## LaBi (Fm-3m)
DFT-PBE results
volume: 36.9 Å^3/atom

## ErBiGeO5 (Pbca)
DFT-r2SCAN results
volume: 13.8 Å^3/atom
experiment: volume 13.86 Å³/atom (diffraction)

## Ti<sub>3</sub>In<sub>2</sub>N<sub>2</sub> (#164)
DFT-r2SCAN results
volume: 14.2 Å^3/atom

## Sr<sub>2</sub>BN<sub>2</sub>Br (#166)
DFT-r2SCAN results
volume: 21.7 Å^3/atom